formula	symmetry	case	functional	computed band gap [eV]	measured
zero-dimensional perovskite tetracesium lead hexabromide	-	-	DFT (PBE)	3.9	optical gap = 3.9 eV (Pb2+ A-band transition energy)
ordered Mg$_{0.5}$Zn$_{0.5}$O	Cm	Cm chemical order, 50% hetero-pairs	HSE06 hybrid DFT	3.6	Mg0.5Zn0.5O (alloy): band gap = 4.5 eV (film, metastable solid solution)